DFT results

GFN1-xTB (tight binding) run on GaAlP2 (space group P-4m2), +1.5% uniaxial strain along [100] finished: volume = 22.1 Å³ per atom
PET-OMat-S+D3(BJ) (machine-learned potential) run on KO4Cl (space group F-43m) finished: volume = 17.6 Å³ per atom; vs lab value: volume 17.37 Å³/atom (diffraction)
DFT-PBE run on MgCr4O8 (space group F-43m, cubic) finished: volume = 11.1 Å³ per atom
DFT-PBE run on InGa4As5 (space group I-4, tetragonal) finished: electron effective mass = 0.02 electron masses
DFT-PBE run on W3S4Se2, 2D slab finished: calculated band gap = 1.87 eV
PET-OMat-S (machine-learned potential) run on calcite-type FeCO3, +1.5% axial strain in the [1-100] direction finished: energy relative to the unstrained cell = 1.096 meV/atom, uniaxial stress, positive in tension = 2.241 GPa
GFN1-xTB (tight binding) run on GaAlAsP (space group Pmm2) finished: volume = 22.2 Å³ per atom
r2SCAN+rVV10 run on Al3PAs2 (space group I-4m2, tetragonal) finished: elastic Debye temperature = 444.9 K